First-principles data

At the PBE level, BCr2HoP in Cmcm shows an atomic volume of 13.9 Å³ per atom.
At the rev-vdW-DF2 level, MoReTe4 in P-6m2 shows an atomic volume of 25.5 Å³ per atom.
At the PBE level, O5SiZn3 in P4/nmm (-0.5% (001) biaxial strain) shows an atomic volume of 10.9 Å³ per atom.
At the PBEsol level, Al2PSb in P3m1 shows an atomic volume of 24.6 Å³ per atom.
According to PET-OMat-S (machine-learned potential), Cu7Ni in C2/m has an atomic volume of 11.6 Å³ per atom.
In the lab, Sn (I4/mmm) shows a volume of 29.51 Å³/atom (diffraction). At the PBE level, bct Sn in I4/mmm (remark: doubtful) shows an atomic volume of 27.8 Å³ per atom.
According to PET-OMAD-S (machine-learned potential), SnSi3O8 in P2/m has an atomic volume of 8.9 Å³ per atom.
At the PBEsol level, AlInO3 in P6_3/mmc (+1% (0001) biaxial strain) shows an atomic volume of 11.0 Å³ per atom.